Computed values

PET-OMAD-S (machine-learned potential) predicts that hexagonal N8 Si3 Zr3 (space group P-6) has a formation energy of -1.21 eV/atom.
Experiment gives MgO (phase not stated) a formation enthalpy of -601.7 kJ/mol, or -3.1181 eV/atom (298 K, macrocrystalline). LDA gives tetragonal magnesium monoxide (space group P4/mmm) (remark: doubtful: it relaxed to a cell whose proportions differ from the given one's by over 8%) a formation energy of -2.56 eV/atom.
PBEsol predicts that triclinic Ge1 O4 Si1 (space group P1) (ordered P1 structure with 62% unlike-atom pairs) has a formation energy of -2.28 eV/atom.
rSCAN predicts that GaAl4As4Sb (space group R3m) (remark: doubtful: it includes the strain energy of another functional's geometry) has a formation energy of -0.53 eV/atom.
PBE predicts that tetragonal chromium cobalt tantalum silicide (Cr2Co4Ta2Si7) (space group I4/mmm) has a formation energy of -0.47 eV/atom.
PET-OMat-S (machine-learned potential) gives rhombohedral intermetallic Co3Pb2 (space group R-3m) a formation energy of 0.35 eV/atom.
LDA predicts that hexagonal B2 N1 Sb1 (space group P-6m2) has a formation energy of 1.48 eV/atom.
PBEsol predicts that tetragonal intermetallic TiTaRu2 (space group P4/mmm) has a formation energy of -0.53 eV/atom.
As measured, HgS (F-43m) has a formation enthalpy of -52.9 kJ/mol (metacinnabar, 298 K). PET-OMat-S (machine-learned potential) gives β-HgS (space group F-43m) a formation energy of -0.12 eV/atom.
WC gives trigonal zinc manganese telluride (ZnMnTe2) (space group P-3m1) (remark: not the ground state; doubtful: it includes the strain energy of another functional's geometry) a formation energy of -0.04 eV/atom.
optB88-vdW predicts that tetragonal niobium molybdenum oxide (NbMoO5) (space group I4mm) has a formation energy of -2.36 eV/atom.
In the lab, TiCu (P4/nmm) shows a formation enthalpy of -22.25 kJ/mol (calorimetry). PBEsol gives rhombohedral intermetallic TiCu (space group R-3m) a formation energy of 0.11 eV/atom.